{"compound": "alpha-ThSi2-type CaSi2", "method": "r²SCAN", "N(E) within ~0.2 eV of E_F [states/eV per atom]": 0.248, "energy relative to the R-3m (form 1) phase [meV per atom]": 25.93}
{"compound": "TaSbO5", "space_group": "Pm", "method": "BLYP", "electron effective mass m* [m₀]": 0.45}
{"compound": "ScYN2", "space_group": "P4/mmm", "method": "GGA-PBE", "atomic volume [Å3/atom]": 13}
{"compound": "WMo2N3", "space_group": "P-6m2", "system": "-3% uniaxial deformation along [0001]", "method": "SevenNet-l3i5 (machine-learned potential)", "energy relative to the unstrained structure [meV per atom]": 13.45, "σ_uniaxial (tensile > 0) [GPa]": -13.66}
{"compound": "MoP", "space_group": "P-6m2", "method": "r²SCAN", "N(E) within ~0.2 eV of E_F [states/eV per atom]": 0.379, "mean Fermi velocity ⟨v_F⟩ [10⁵ m/s]": 6.353}
{"compound": "Mg2Cd2HgTe5", "space_group": "R3m", "method": "PET-MAD-S 1.6 (machine-learned potential)", "remark": "without LO-TO splitting", "highest optical phonon frequency at Γ [cm-1]": 278}
{"compound": "ZrTi2MoN4", "space_group": "R3m", "system": "+3.6% equibiaxial strain in (10-10)", "method": "GGA-PBEsol", "lattice parameter along the a axis [Å]": 3.009, "length of lattice vector c [Å]": 31.03, "mass density [g cm⁻³]": 6.727, "mean nearest-neighbour (NN) spacing [Å]": 2.133, "shortest bond length from N to its first coordination sphere [Å]": 2.093, "largest N–ligand distance in the first coordination shell [Å]": 2.286}
{"compound": "Pt3S3Te2Se", "system": "atomically thin sheet, under an in-plane biaxial strain of -1%", "method": "LDA", "calculated direct band gap [eV]": 1.116}
{"compound": "L10 CuNi", "system": "+2% uniaxial deformation along [100]", "method": "GGA-PBEsol", "energy relative to the unstrained structure [meV per atom]": 2.481, "σ_uniaxial (tensile > 0) [GPa]": 3.244}
{"compound": "SrHfZn4Sb4", "space_group": "P2/m", "method": "GGA-PBEsol", "mass density [g cm⁻³]": 7.294, "mean nearest-neighbour (NN) spacing [Å]": 2.764, "lattice parameter along the a axis [Å]": 6.774, "length of lattice vector b [Å]": 4.772, "length of lattice vector c [Å]": 7.149, "angle between the a and c axes of the conventional cell [deg]": 91.73}
{"compound": "Al3PAsSb", "space_group": "P3m1", "system": "-4.5% biaxial (0001) strain at constant perpendicular cell length", "method": "LAK", "energy relative to the unstrained structure [meV per atom]": 58.82, "average in-plane stress (σ_xx + σ_yy)/2 (tensile > 0) [GPa]": -9.282}
{"compound": "Fe3Co2Pd5", "space_group": "C2/m", "system": "+1.6% biaxial strain in the (100) plane", "method": "LDA", "N(E) within ~0.2 eV of E_F [states/eV per atom]": 1.040, "spin polarization around the Fermi energy [%]": -72.74, "maximum local spin moment [μB]": 2.982}
{"compound": "NiCu4Al2", "space_group": "R3m", "system": "+0.75% equibiaxial strain in (0001)", "method": "GGA-PBE", "strain perpendicular to the (0001) plane [%]": -0.492}
{"compound": "TiNbWN3", "space_group": "P3m1", "method": "GGA-PBEsol", "mass density [g cm⁻³]": 10.23, "mean nearest-neighbour (NN) spacing [Å]": 2.123, "lattice parameter along the a axis [Å]": 2.990, "length of lattice vector c [Å]": 7.689, "average distance from the W site to its 6 nearest neighbors [Å]": 2.164}
{"compound": "V5B2Si", "space_group": "I4/mcm", "system": "+2% uniaxial deformation along [001]", "method": "GGA-PBEsol", "atomic volume [Å3/atom]": 11, "experimental value": "unstrained V5B2Si (I4/mcm): volume 11.38 Å³/atom (diffraction)"}
{"compound": "BeCd2HgS4", "space_group": "Pmm2", "method": "GGA-PBEsol", "atomic volume [Å3/atom]": 22}
{"compound": "Ag2CuNbO4", "space_group": "P-6m2", "method": "GGA-PBEsol", "formation energy from the elements [eV atom⁻¹]": -1.0}
{"compound": "GaAlAs2", "space_group": "P3m1", "system": "+1.2% equibiaxial strain in (0001)", "method": "GW (G₀W₀@PBEsol)", "calculated direct band gap [eV]": 1.508}
{"compound": "NiSc", "space_group": "Pm-3m", "system": "+3% biaxial (001) strain at constant perpendicular cell length", "method": "MACE-MPA-0 (machine-learned potential)", "lowest zone-center optical phonon frequency (negative if imaginary) [cm-1]": 145.2}
{"compound": "TaNb2VO10", "space_group": "Amm2", "system": "+2% biaxial (100) strain at constant perpendicular cell length", "method": "PET-OMat-S (machine-learned potential)", "energy relative to the unstrained structure [meV per atom]": 8.789, "average in-plane stress (σ_xx + σ_yy)/2 (tensile > 0) [GPa]": 3.929}
{"compound": "Mo12Pt2AgAl", "space_group": "P2/m", "method": "GGA-PBE", "lattice parameter along the a axis [Å]": 7.077, "length of lattice vector b [Å]": 5.015, "length of lattice vector c [Å]": 7.086, "mass density [g cm⁻³]": 11.07, "mean nearest-neighbour (NN) spacing [Å]": 2.548, "angle between the a and c axes of the conventional cell [deg]": 90.16}
{"compound": "RuFe3Sn4", "space_group": "R3", "method": "LDA", "atomic volume [Å3/atom]": 16}
{"compound": "Ba2CaAs2", "space_group": "Cmc2_1", "method": "MACE-MPA-0 (machine-learned potential)", "lowest zone-center optical phonon frequency (negative if imaginary) [cm-1]": 49.53}
{"compound": "InSb3Te6", "system": "atomically thin sheet", "method": "HSE06@PBE", "calculated direct band gap [eV]": 1.135}
{"compound": "PtSiCSn", "space_group": "R3m", "system": "P = 16 GPa", "method": "LDA", "atomic volume [Å3/atom]": 14}
{"compound": "WMo", "space_group": "Cmmm", "system": "-0.8% uniaxial deformation along [001]", "method": "EAM (force field)", "remark": "without LO-TO splitting", "highest optical phonon frequency at Γ [cm-1]": 271}
{"compound": "BaMn2SbBi", "space_group": "P3m1", "system": "keeping the CaMn2SbBi lattice", "method": "LDA", "mean nearest-neighbour (NN) spacing [Å]": 2.620, "average distance from the Ba site to its 6 nearest neighbors [Å]": 3.218}
{"compound": "HfSSe", "system": "atomically thin sheet", "method": "GGA-PBE", "valence band maximum below the vacuum level [eV]": 5.8}
{"compound": "B2 CsCl", "method": "PBEsol+D3(BJ)", "hole effective mass (harmonic mean over directions) [m₀]": 1.125}
{"compound": "HfSiO4", "space_group": "P2", "system": "on the lattice of TiSiO4", "method": "r²SCAN", "calculated band gap [eV]": 5.0, "experimental value": "unstrained HfSiO4 (amorphous): band gap 6.0 eV"}
{"compound": "SnSi2CGe2", "space_group": "P3m1", "method": "GGA-PBE", "remark": "doubtful: the cell's symmetry or starting geometry may have kept it from a lower structure", "atomic volume [Å3/atom]": 20}
{"compound": "Na3VO4", "space_group": "I-42m", "method": "GGA-PBE", "formation energy from the elements [eV atom⁻¹]": -2.2, "experimental value": "Na3VO4 (phase not stated): formation enthalpy -2.28 eV/atom (298 K)"}